Stillinger-Weber (force field) predicts that cubic zinc monosulfide (+1.6% uniaxial deformation along [111]) has a V/N of 19.8 Å^3/atom. In experiments on unstrained ZnS (F-43m), the volume is 19.09 Å³/atom (diffraction).

RPBE predicts that rocksalt zirconium(IV) carbide (+3% uniaxial deformation along [001]) has a theoretical energy gap of 0.00 eV.

PBE gives orthorhombic GeSiO$_4$ (Cmmm) (under uniaxial strain of +1.6% in the [100] direction, other dimensions fixed) a directionally averaged hole effective mass (harmonic mean) of 1.302 mₑ.

PBE predicts that monoclinic Y$_2$ZnZrO$_6$ (P2$_1$/c) has a ΔE$_f$ of -3.05 eV/atom.

PBEsol gives B2 LuAu a V/N of 21.1 Å^3/atom. When it is measured, the volume is 21.35 Å³/atom (diffraction).

PBEsol gives awaruite (Ni$_3$Fe) a V/N of 10.6 Å^3/atom. Experiment gives it a volume of 11.14 Å³/atom (diffraction).

PBE gives cubic dicopper selenide (Fm$\bar{3}$m) (in the Cu$_2$S lattice) a theoretical energy gap of 0.00 eV. In the lab, unstrained Cu2Se (cubic, Fm-3m) shows a band gap of 1.4 eV (indirect).

PET-OMAD-S (machine-learned potential) gives monoclinic AlIn$_2$Ga$_3$N$_6$ (Cm) a V/N of 12.5 Å^3/atom.

PBEsol predicts that WNi2Al (Fm-3m) has a K$_0$ of 231 GPa.

r2SCAN+rVV10 gives cubic zirconium(IV) oxide an electron effective mass of 0.84 mₑ.

HSE06@PBE gives In3Ga2AlN6 (Cm) a theoretical E$_g$^dir of 1.537 eV.

PBEsol predicts that trigonal Sn$_3$SiC$_2$ (P3m1) has a theoretical energy gap of 0.00 eV.

r2SCAN gives cubic NiFe (Pm$\bar{3}$m) a V/N of 11.6 Å^3/atom. As measured, NiFe (P4/mmm) has a volume of 11.49 Å³/atom (diffraction).

PBEsol gives hexagonal LaTiAl$_4$ (P6/mmm) a frequency of the lowest Γ-point optical mode (negative values denote imaginary frequencies) of 118.0 cm^-1.

PBE predicts that orthorhombic Hf$_4$Ti$_4$Co$_7$In$_{15}$ (Imm2) has a theoretical E$_g$ sampled on the k-grid (possibly larger than the full-zone gap, set to 0 when less than 0.1 eV) of 0.00 eV.

r2SCAN+rVV10 gives trigonal W$_2$Zr$_2$Se$_7$Te (P3m1) a theoretical energy gap of 0.00 eV.

PET-OMAD-S (machine-learned potential) predicts that hexagonal TiAl$_3$C$_3$ (P6$_3$/mmc) (remark: without LO-TO splitting) has a top zone-centre optical mode of 841 cm^-1.

PBEsol predicts that orthorhombic arsenic anhydride (Fdd2) (biaxial ε$_∥$ = +2.4%, (100) plane) (remark: doubtful) has a directionally averaged hole effective mass (harmonic mean) of 6.668 mₑ.

r2SCAN gives cubic Ag$_2$LiScCl$_6$ (Fm$\bar{3}$m) a directionally averaged hole effective mass (harmonic mean) of 1.369 mₑ.

r2SCAN gives Mg2SnSiN4 (C2) (at 16 GPa) a longest Mg–neighbour distance in the first coordination sphere of 2.039 Å and a volume strain ε$_V$ of -8.111 %.

PBE0@PBE predicts that an ultrathin sheet of gallium monoselenide has a theoretical energy gap of 3.48 eV.

PBEsol gives orthorhombic InAlAsSb (Pmm2) (+1.2% uniaxial deformation along [001]) a frequency of the lowest Γ-point optical mode (negative values denote imaginary frequencies) of 54.95 cm^-1.

PBE predicts that GaAlO3 (R-3) has a theoretical energy gap of 4.16 eV. When GaAlO3 (alloy, R-3c) is measured, the band gap is 6.45 eV (film, XPS energy-loss onset).

PBEsol gives hcp hafnium metal a density of electronic states g(E) within roughly 0.2 eV on either side of the Fermi level of 0.795 states/eV per atom, a ⟨v$_F$⟩ of 3.948 10⁵ m/s, an orientationally averaged unscreened plasma frequency of 4.249 eV, an in-plane Drude plasma frequency of 4.162 eV, a ħω_p,c of 4.418 eV and a ρ$_{0λ}$ averaged over transport directions of 13.64 10⁻¹⁶ Ω m².

PBE predicts that tetragonal Sr$_3$HfTi$_2$O$_9$ (P4/mmm) has a V/N of 12.9 Å^3/atom.

vdW-DF-cx gives hexagonal Sr$_3$CrN$_3$ (P6$_3$/m) a density of electronic states g(E) within roughly 0.4 eV on either side of the Fermi level of 0.275 states/eV per atom.

r2SCAN gives RbK₂Mn₂F₇ (I4/mmm) (+1% biaxial strain in the (001) plane) (remark: not the ground state) a theoretical energy gap of 2.36 eV.

r2SCAN predicts that orthorhombic Sn$_4$SiGe$_5$ (Imm2) has a density of electronic states g(E) within roughly 0.2 eV on either side of the Fermi level of 0.051 states/eV per atom.

r2SCAN gives hexagonal ZrIr$_3$B$_2$ (P6/mmm) (remark: doubtful: it includes the strain energy of another functional's geometry) a ΔE$_f$ of -0.64 eV/atom.

PBE predicts that wurtzite InAs (P63mc) has a cell length a of 4.368 Å, a c of 7.175 Å, a crystallographic density D$_x$ of 5.315 g/cm3, a mean distance to the closest neighbouring atom of 2.678 Å, a shortest As–neighbor distance in the first coordination shell of 2.678 Å and a longest As–neighbour distance in the first coordination sphere of 2.687 Å. In experiments on it, a = 4.274 Å (wurtzite). In experiments on InAs (cubic, F-43m), the density is 5.667 g/cm³ (300 K).

PBE gives orthorhombic FeTeSe (Pmn2$_1$) (-1.5% uniaxial deformation along [010]) a frequency of the lowest Γ-point optical mode (negative values denote imaginary frequencies) of 122.4 cm^-1.

PBEsol predicts that calcite-type zinc(II) carbonate (biaxial ε$_∥$ = +0.75%, (0001) plane) has a cell length a of 4.700 Å, a c of 14.77 Å, a crystallographic density D$_x$ of 4.422 g/cm3, a mean distance to the closest neighbouring atom of 1.459 Å, a shortest Zn–neighbor distance in the first coordination shell of 2.114 Å and a longest Zn–neighbour distance in the first coordination sphere of 2.114 Å. Experiment gives unstrained ZnCO3 (calcite type (smithsonite), R-3c) a = 4.653, c = 15.025 Å (299 K, X-ray diffraction). Experiment gives unstrained ZnCO3 (smithsonite, calcite type, R-3c) a density of 4.43 g/cm³ (specific gravity).